| compound | symmetry | functional | result | measured |
|---|---|---|---|---|
| orthorhombic Tl3PS4 | Pnma, #62 | r2SCAN+D3 | cell length a 8.785 Å; unit cell dimension b 10.787 Å; c-axis lattice parameter 9.013 Å | a = 8.733, b = 10.849, c = 8.959 Å (diffraction, on the paper's own axes) |
| rhombohedral Ni3TeO6 | R3, #146 | DFT (PBEsol) | cell length a 5.071 Å; c-axis lattice parameter 13.749 Å | a = 5.109, c = 13.767 Å (292 K, X-ray diffraction) |
| triclinic La4Cu6MnS10 | P-1, #2 | PBE+U | cell length a 6.642 Å; unit cell dimension b 7.330 Å; c-axis lattice parameter 8.863 Å; interaxial angle alpha 83.65 °; unit-cell angle β 74.28 °; unit cell angle ∠(a, b) 89.81 ° | - |
| monoclinic Na2In2GeS6 | Cc, #9 | DFT (PBE) | cell length a 12.264 Å; unit cell dimension b 8.059 Å; c-axis lattice parameter 12.550 Å; unit-cell angle β 108.51 ° | a = 12.165, b = 7.821, c = 12.236 Å (single crystal, 293 K, single-crystal X-ray diffraction, on the paper's own axes) |